DFT results

formula	symmetry	system	functional	remark	result	measured
triclinic KNbI5Cl	P1, #1	-	DFT (PBEsol)	-	hole mass (harmonic mean over directions) 0.575 m_e	-
cubic LiBa4Nb3O12	Im-3m, #229	-	SevenNet-0 (machine-learned potential)	without LO-TO splitting	top optical phonon 736 cm-1	-
hexagonal manganese(II) telluride	P63/mmc, #194	-2% biaxial strain in the (0001) plane	MACE-MPA-0 (machine-learned potential)	-	volume 23.6 Å³/atom	unstrained MnTe (P63/mmc): volume 25.20 Å³/atom (diffraction)
rhombohedral IrNi3Ag4	R3m, #160	-	N12	doubtful: it includes the strain energy of another functional's geometry	energy of formation 0.24 eV/atom	-
ramsdellite TiO2	Pnma	+2% biaxial strain in the (100) plane	HSE06 hybrid DFT	-	longest distance from O to its first shell of neighbours 2.042 Å; strain normal to the (100) plane -1.528 %	-
monoclinic In3Ga3Al4P6As4	Cm, #8	-	PET-OMat-S (machine-learned potential)	-	shear modulus (Hill average) 37.95 GPa; Young's modulus (Hill average) 95.52 GPa; Poisson's ratio (Hill average) 0.258; Vickers hardness (empirical estimate) 5.731 GPa; longitudinal speed of sound in a polycrystal 5.364 km/s; transverse speed of sound in a polycrystal 3.062 km/s	-
tetragonal Ca2CuInO3S	P4/nmm, #129	-	M06-SX	-	onset of strong absorption (10 per μm) 4.101 eV; reflectance at 589 nm 14.41 %; refractive index at 589 nm 2.224; extinction coefficient at 589 nm 0.000; refractive index at 193 nm 2.320; extinction coefficient at 193 nm 0.751	-
cubic Fe3Zn	Fm-3m, #225	-	DFT (PBEsol)	-	lowest optical phonon at the zone centre (negative if imaginary) 186.7 cm⁻¹	-
tetragonal CuCdGe2As4	I-4, #82	+2.4% biaxial strain in the (001) plane	DFT (PBEsol)	-	theoretical band gap 0.00 eV	-
tetragonal EuRu2SiP	I4mm, #107	-	PBEsol+SOC	-	net moment 1.33 μB/atom	-
Ta2O5	C2/m	-2.25% biaxial strain in the (010) plane	HSE06+BSE	-	binding energy of the lowest direct exciton 0.715 eV; energy of the lowest bright exciton 4.138 eV; refractive index at 589 nm with excitons 2.080	unstrained Ta2O5 (phase not stated): refractive index 2.27 (at 488 nm)
tetragonal BaSrCl4	P4/mmm, #123	+2.4% biaxial strain in the (110) plane, other dimensions held	TASK	-	mean electron mass 0.88 m_e	-